| Compound | Space group | Case | Theory | Remark | Result | expt. |
|---|---|---|---|---|---|---|
| Al6GaP3As4 | R3m | - | GAM | - | E_form 0.04 eV/atom | - |
| InBiS4 | P2/c | - | HSE06 hybrid DFT | - | atomic volume 24.7 Å³ per atom | - |
| Sn2Pb3Si3 | Cmm2 | (001) biaxial strain, ε = -0.5% | HSE06 hybrid DFT | - | theoretical energy band gap 0.00 eV | - |
| BaHOI | P63mc | - | optB88-vdW | - | atomic volume 26.3 Å³ per atom | - |
| BaCaMg | I4mm | - | PET-OMat-S (machine-learned potential) | - | softest optical mode frequency at q = 0 (negative if unstable) 83.86 cm⁻¹ | - |
| Bi3S3O2 | I4/mmm | - | PET-OMat-S+D3(BJ) (machine-learned potential) | without LO-TO splitting | top zone-centre optical mode 524 cm⁻¹ | - |
| BaAlP2O8 | P-3m1 | - | HSE06 hybrid DFT | - | density of states N(E) averaged over approximately E_F ± 0.4 eV 0.433 states/eV per atom | - |
| ordered In0.75Al0.25P0.25As0.75 | Cm | - | HSE06 hybrid DFT | - | atomic volume 26.3 Å³ per atom | - |
| Hf2Ge | I4/mcm | shear strain of +1.5% between the [001] and [110] directions | HSE06 hybrid DFT | - | theoretical energy band gap 0.00 eV | unstrained Hf2Ge (I4/mcm): band gap 0 eV (metallic, no gap) |
| Li2PdAl | F-43m | same cell size and shape as Li2AgAl | r2SCAN meta-GGA | - | theoretical energy band gap 0.00 eV | - |
| AcSCl | F-43m | -1% biaxial strain in the (111) plane | HSE12 | without LO-TO splitting | top zone-centre optical mode 226 cm⁻¹ | - |
| SrC2 (strontium acetylide) | C2/m | same cell size and shape as CaC2 | AK13 | - | theoretical energy band gap 3.13 eV | - |
| AlSnSe3 | P-31m | - | PBEsol+D3(BJ) | - | atomic volume 23.7 Å³ per atom | - |
| Fe2NiPb | F-43m | - | r2SCAN+rVV10 | - | density of states N(E) averaged over approximately E_F ± 0.2 eV 0.478 states/eV per atom; average Fermi velocity 4.954 10⁵ m/s; spin polarisation in the vicinity of the Fermi level -27.36 %; largest single-site spin moment (m_max) 3.030 μ_B | - |
| ordered Sr0.5Ca0.5O | Pnma | - | r2SCAN+D3(BJ)-ATM | - | atomic volume 15.6 Å³ per atom | - |
| K4H2ClBr | P2/m | P = 6 GPa | HSE06 hybrid DFT | - | theoretical energy band gap 5.36 eV | - |
| BaRhCoP2 | I-4m2 | - | HSE06 hybrid DFT | - | theoretical energy band gap 0.00 eV | - |
| Cu2SiO3 | Cmc21 | (100) biaxial strain, ε = +0.8% | PET-MAD-S 1.6+D3(BJ) (machine-learned potential) | - | atomic volume 12.5 Å³ per atom | - |
| PbBe7S5Se3 | P3m1 | - | PET-OMat-S+D3(BJ) (machine-learned potential) | without LO-TO splitting | top zone-centre optical mode 651 cm⁻¹ | - |
| La3Bi6SbAs2 | C2/m | ε_biax = +1% in the (010) plane, all other strains zero | MVS | - | density of states N(E) averaged over approximately E_F ± 0.4 eV 0.555 states/eV per atom | - |
| CdPbF6 | R-3 | -1.5% biaxial strain in the (0001) plane | DFT (PBEsol) | - | elastic strain energy 0.253 meV per atom; mean biaxial stress (tension positive) -0.175 GPa | - |
| Zr2AuCu | P4/mmm | - | r2SCAN meta-GGA | - | E_form -0.31 eV/atom | - |
| Ti3AsN2 | P63/mmc | - | r2SCAN meta-GGA | - | E_form -1.56 eV/atom | - |
| V3MoRu2 | P4/mmm | - | HSE06 hybrid DFT | - | theoretical energy band gap 0.00 eV | - |